DFT results

Q: What does rev-vdW-DF2 give for EuSe2 [I4/mcm, No. 140]?
A: The average volume per atom is 25.3 Å3/atom.

Q: What does BLYP give for Ni3Sn-type LaAl3 [P63/mmc]?
A: The average volume per atom is 23.6 Å3/atom.

Task: estimate the r2SCAN+rVV10 result for AgBiP2Se6 [R-3, No. 148].
Answer: average volume per atom 25.7 Å3/atom
Experiment gives it a volume of 25.30 Å³/atom (293 K, diffraction).

Q: What does DFT (PBEsol) give for trigonal SrGe2?
A: The average volume per atom is 24.7 Å3/atom.
As measured, it has a volume of 25.11 Å³/atom (diffraction).

Task: estimate the r2SCAN+rVV10 result for hexagonal PtPb.
Answer: average volume per atom 21.9 Å3/atom
When it is measured, the volume is 21.49 Å³/atom (diffraction).

Q: What does revPBE give for Re3B [Cmcm, No. 63]?
A: The average volume per atom is 12.6 Å3/atom.
When it is measured, the volume is 12.21 Å³/atom (diffraction).

Task: estimate the vdW-DF3-opt2 result for ZrS3 [P21/m].
Answer: average volume per atom 20.6 Å3/atom

Q: What does PBE+D3 give for Tl2Hg3Te4 [C2/c, No. 15]?
A: The average volume per atom is 31.7 Å3/atom.
When it is measured, the volume is 31.42 Å³/atom (293 K, diffraction).

Task: estimate the vdW-DF2 result for hexagonal Fe2P.
Answer: average volume per atom 12.0 Å3/atom
Experimentally, Fe2P (P-62m) has a volume of 10.77 Å³/atom (diffraction).

Task: estimate the PBE+D3 result for LiYF4 [I41/a].
Answer: average volume per atom 12.1 Å3/atom
Experimentally, it has a volume of 11.93 Å³/atom (diffraction).

Task: estimate the hybrid DFT (HSE06) result for CsDyZnTe3 [Cmcm, No. 63].
Answer: average volume per atom 37.1 Å3/atom
In the lab, it shows a volume of 35.46 Å³/atom (153 K, diffraction).

Q: What does BLYP give for ordered Ba0.6Sr0.4TiO3 [C2/m, No. 12]?
A: The average volume per atom is 13.1 Å3/atom.

Task: estimate the optB86b-vdW result for beta-SrCN2 [R-3m].
Answer: average volume per atom 17.0 Å3/atom
Measurements on it find a volume of 17.12 Å³/atom (293 K, diffraction).

Q: What does BLYP give for rock-salt BaO [Fm-3m]?
A: The average volume per atom is 22.5 Å3/atom.

Q: What does HSEsol give for δ-CsPbI3 [Pnma]?
A: The average volume per atom is 44.1 Å3/atom.
Experiment gives it a volume of 44.51 Å³/atom (295 K, diffraction).

Q: What does revPBE give for antifluorite K2Te?
A: The average volume per atom is 49.1 Å3/atom.
Measurements on it find a volume of 45.15 Å³/atom (diffraction).